Computed values

Compound  Space group  Case  measured  Method  Remark  Result
Cu2SrO4  I41/a, no. 88  -  -  r2SCAN  -  unit-cell edge length a 5.962 Å; length of lattice vector c 9.498 Å; crystallographic density Dx 5.483 g/cm^3; avg. NN distance rNN 1.940 Å
Li6UO6  R-3m  +2% biaxial strain in the (0001) plane  unstrained Li6UO6 (R-3m): a = 8.338, c = 7.352 Å (diffraction)  r2SCAN  -  unit-cell edge length a 8.535 Å; length of lattice vector c 7.279 Å; crystallographic density Dx 4.075 g/cm^3; avg. NN distance rNN 1.970 Å; minimum distance from O to its nearest neighbors 1.959 Å; longest O–X distance (X = first-shell neighbor) 2.102 Å
MoSnCu6S8  F-43m, no. 216  at 6 GPa  MoSnCu6S8 (hemusite) at ambient pressure: density = 4.469 g/cm³ (calculated from X-ray cell)  HSE06  -  unit-cell edge length a 10.57 Å; crystallographic density Dx 4.790 g/cm^3; avg. NN distance rNN 2.254 Å; minimum distance from S to its nearest neighbors 2.234 Å; longest S–X distance (X = first-shell neighbor) 2.375 Å; volumetric change -8.176 %
CdNiF6  R-3, no. 148  +1% uniaxial strain along [0001]  -  HSE06  -  unit-cell edge length a 5.082 Å; length of lattice vector c 13.96 Å; crystallographic density Dx 4.548 g/cm^3; avg. NN distance rNN 1.832 Å; minimum distance from F to its nearest neighbors 1.772 Å; longest F–X distance (X = first-shell neighbor) 1.772 Å
Sn3CoMn2  Cmmm, no. 65  -  -  PBEsol  -  unit-cell edge length a 5.285 Å; length of lattice vector b 9.047 Å; length of lattice vector c 4.384 Å; crystallographic density Dx 8.316 g/cm^3; avg. NN distance rNN 2.635 Å
L10 PtCo  -  +4.5% biaxial strain in the (001) plane  unstrained PtCo (P4/mmm): a = 2.691, c = 3.684 Å (diffraction); unstrained PtCo (phase not stated): density = 15.7 g/cm³ (X-ray density)  PBEsol  -  unit-cell edge length a 2.776 Å; length of lattice vector c 3.471 Å; crystallographic density Dx 15.77 g/cm^3; avg. NN distance rNN 2.620 Å; minimum distance from Pt to its nearest neighbors 2.620 Å; longest Pt–X distance (X = first-shell neighbor) 2.776 Å
L10-ordered FePt  -  -0.8% biaxial strain in the (001) plane  unstrained FePt (ordered FePt, P4/mmm): a = 2.719, c = 3.722 Å (small tetragonal cell); unstrained FePt (tetraferroplatinum, P4/mmm): density = 15.07 g/cm³  PBEsol  not the ground state  unit-cell edge length a 2.681 Å; length of lattice vector c 3.678 Å; crystallographic density Dx 15.76 g/cm^3; avg. NN distance rNN 2.641 Å; minimum distance from Fe to its nearest neighbors 2.641 Å; longest Fe–X distance (X = first-shell neighbor) 2.681 Å
Ni4Pt2PdFe  P-4m2, no. 115  at 12 GPa  -  PBEsol  -  unit-cell edge length a 3.595 Å; length of lattice vector c 14.56 Å; crystallographic density Dx 13.89 g/cm^3; avg. NN distance rNN 2.518 Å; minimum distance from Ni to its nearest neighbors 2.496 Å; longest Ni–X distance (X = first-shell neighbor) 2.631 Å
Cs2NaTiCl6  Fm-3m  -  a = 10.394 Å (X-ray powder diffraction)  r2SCAN  -  unit-cell edge length a 10.40 Å; crystallographic density Dx 3.241 g/cm^3; avg. NN distance rNN 2.717 Å; minimum distance from Ti to its nearest neighbors 2.434 Å; longest Ti–X distance (X = first-shell neighbor) 2.434 Å
AlFe6Si  P4/mmm, no. 123  -  -  r2SCAN  -  unit-cell edge length a 3.613 Å; length of lattice vector c 7.232 Å; crystallographic density Dx 6.864 g/cm^3; avg. NN distance rNN 2.535 Å
C14H16Cl2N2O6  P-1  -  a = 4.966, b = 7.477, c = 11.845 Å (single crystal, 180 K, single-crystal X-ray diffraction, on the paper's own axes)  r²SCAN+D3(BJ)  -  unit-cell edge length a 4.941 Å; length of lattice vector c 11.75 Å; crystallographic density Dx 1.673 g/cm^3; avg. NN distance rNN 1.161 Å; minimum distance from H to its nearest neighbors 1.019 Å; longest H–X distance (X = first-shell neighbor) 1.093 Å
NaBaVF6  P312  -0.5% biaxial strain in the (0001) plane  -  HSE06  -  unit-cell edge length a 5.610 Å; length of lattice vector c 5.452 Å; crystallographic density Dx 3.635 g/cm^3; avg. NN distance rNN 2.059 Å; minimum distance from F to its nearest neighbors 1.949 Å; longest F–X distance (X = first-shell neighbor) 1.949 Å
C10H16N4O4  P21/c  at 2 GPa  -  r²SCAN+D3(BJ)  -  unit-cell edge length a 4.794 Å; length of lattice vector b 22.13 Å; length of lattice vector c 6.883 Å; crystallographic density Dx 1.496 g/cm^3; avg. NN distance rNN 1.114 Å; minimum distance from N to its nearest neighbors 1.030 Å
In5AlAs2P4  P1  +1% biaxial strain in the (010) plane  -  HSE06  -  unit-cell edge length a 7.267 Å; length of lattice vector b 7.200 Å; length of lattice vector c 8.074 Å; crystallographic density Dx 4.682 g/cm^3; avg. NN distance rNN 2.498 Å; minimum distance from As to its nearest neighbors 2.473 Å
ordered PdSe0.875S0.125  P1, no. 1  -  -  r2SCAN  -  unit-cell edge length a 6.729 Å; length of lattice vector b 6.772 Å; length of lattice vector c 6.920 Å; crystallographic density Dx 7.564 g/cm^3; avg. NN distance rNN 2.418 Å; minimum distance from Pd to its nearest neighbors 2.341 Å
In2TeSe  -  sheet  -  r2SCAN  -  unit-cell edge length a 4.189 Å; avg. NN distance rNN 2.750 Å; thickness between the outermost atoms 5.427 Å
Ni7Cu2  P-31m  at 4 GPa  -  PBEsol  -  unit-cell edge length a 4.237 Å; length of lattice vector c 6.005 Å; crystallographic density Dx 9.567 g/cm^3; avg. NN distance rNN 2.431 Å; minimum distance from Ni to its nearest neighbors 2.424 Å; longest Ni–X distance (X = first-shell neighbor) 2.463 Å
In4Rb4Po3Te  Cm, no. 8  -  -  r2SCAN  -  unit-cell edge length a 9.240 Å; length of lattice vector b 11.07 Å; length of lattice vector c 10.03 Å; crystallographic density Dx 5.176 g/cm^3; avg. NN distance rNN 3.239 Å; conventional unit cell angle β 103.4 °
ordered Li2Sn0.5Si0.5S3  P1, no. 1  -  -  HSE06  -  unit-cell edge length a 6.485 Å; length of lattice vector b 6.679 Å; length of lattice vector c 6.835 Å; crystallographic density Dx 2.444 g/cm^3; avg. NN distance rNN 2.260 Å; minimum distance from S to its nearest neighbors 2.075 Å
TiFe4Al8  I4/mmm  at 5 GPa  -  r2SCAN  doubtful  unit-cell edge length a 8.433 Å; length of lattice vector c 4.882 Å; crystallographic density Dx 4.659 g/cm^3; avg. NN distance rNN 2.505 Å; mean Ti-site bond distance (CN = 20) 3.070 Å
ordered Mg0.5Zn0.5Sc2Ag  R-3m, no. 166  -  -  r2SCAN  -  unit-cell edge length a 4.857 Å; length of lattice vector c 23.82 Å; crystallographic density Dx 4.968 g/cm^3; avg. NN distance rNN 2.886 Å
BaGdO6I  P312  -  -  PBEsol  -  unit-cell edge length a 5.676 Å; length of lattice vector c 5.434 Å; crystallographic density Dx 5.668 g/cm^3; avg. NN distance rNN 2.031 Å
NaCl-type LaN  -  at 6 GPa  LaN (NaCl type, Fm-3m) at ambient pressure: a = 5.3 Å; LaN (cubic, Fm-3m) at ambient pressure: density = 6.73 g/cm³ (298 K)  r2SCAN  -  unit-cell edge length a 5.232 Å; crystallographic density Dx 7.091 g/cm^3; avg. NN distance rNN 2.616 Å; minimum distance from N to its nearest neighbors 2.616 Å; longest N–X distance (X = first-shell neighbor) 2.616 Å; volumetric change -4.086 %
C2H12N12O4  C2/c  -  a = 20.62, b = 4.31, c = 15.051 Å (173 K, X-ray diffraction, on the paper's own axes)  HSE06+D3  -  unit-cell edge length a 20.38 Å; length of lattice vector b 4.304 Å; length of lattice vector c 14.96 Å; crystallographic density Dx 1.644 g/cm^3; avg. NN distance rNN 1.131 Å; conventional unit cell angle β 124.3 °
L10-ordered GaMn  -  +3% uniaxial strain along [110]  -  PBEsol  not the ground state  unit-cell edge length a 2.796 Å; length of lattice vector c 3.280 Å; crystallographic density Dx 8.086 g/cm^3; avg. NN distance rNN 2.532 Å; minimum distance from Mn to its nearest neighbors 2.532 Å; longest Mn–X distance (X = first-shell neighbor) 2.796 Å
BiTeSe3  P21/m  at 2 GPa  -  r2SCAN  -  unit-cell edge length a 6.719 Å; length of lattice vector b 4.335 Å; length of lattice vector c 10.40 Å; crystallographic density Dx 6.373 g/cm^3; avg. NN distance rNN 2.722 Å; minimum distance from Se to its nearest neighbors 2.481 Å
CoNb15  Cmmm, no. 65  +1.6% uniaxial strain along [010]  -  r2SCAN  -  unit-cell edge length a 6.507 Å; length of lattice vector b 9.517 Å; length of lattice vector c 9.057 Å; crystallographic density Dx 8.601 g/cm^3; avg. NN distance rNN 2.763 Å; minimum distance from Nb to its nearest neighbors 2.707 Å
Al2V5C3  R-3m, no. 166  -  -  r2SCAN  -  unit-cell edge length a 2.898 Å; length of lattice vector c 46.44 Å; crystallographic density Dx 5.085 g/cm^3; avg. NN distance rNN 2.152 Å
In2AuAg3Ba3  Cm, no. 8  +1% biaxial strain in the (100) plane  -  r2SCAN  -  unit-cell edge length a 12.11 Å; length of lattice vector b 5.033 Å; length of lattice vector c 9.683 Å; crystallographic density Dx 7.012 g/cm^3; avg. NN distance rNN 3.056 Å; minimum distance from Ag to its nearest neighbors 2.839 Å
Ge2Bi2Te5  Cm, no. 8  -  Ge2Bi2Te5 (trigonal, P-3m1): density = 7.17 g/cm³ (293 K, calculated from lattice parameters)  HSE06  -  unit-cell edge length a 13.72 Å; length of lattice vector b 6.132 Å; length of lattice vector c 9.694 Å; crystallographic density Dx 6.719 g/cm^3; avg. NN distance rNN 2.840 Å; conventional unit cell angle β 133.3 °
SnPb5S5Te  P3m1, no. 156  -1.5% biaxial strain in the (0001) plane  -  r²SCAN+rVV10  -  unit-cell edge length a 4.073 Å; length of lattice vector c 23.24 Å; crystallographic density Dx 7.174 g/cm^3; avg. NN distance rNN 2.849 Å; minimum distance from Sn to its nearest neighbors 2.992 Å; longest Sn–X distance (X = first-shell neighbor) 3.180 Å
Fe2MoB4  Immm, no. 71  +2% biaxial strain in the (001) plane  Fe2MoB4 (Immm): a = 2.987, b = 3.097, c = 12.75 Å (single crystal, 293 K, single-crystal X-ray diffraction, on the paper's own axes)  r2SCAN  -  unit-cell edge length a 3.064 Å; length of lattice vector b 3.105 Å; crystallographic density Dx 6.977 g/cm^3; avg. NN distance rNN 1.960 Å; minimum distance from Mo to its nearest neighbors 2.363 Å; longest Mo–X distance (X = first-shell neighbor) 2.441 Å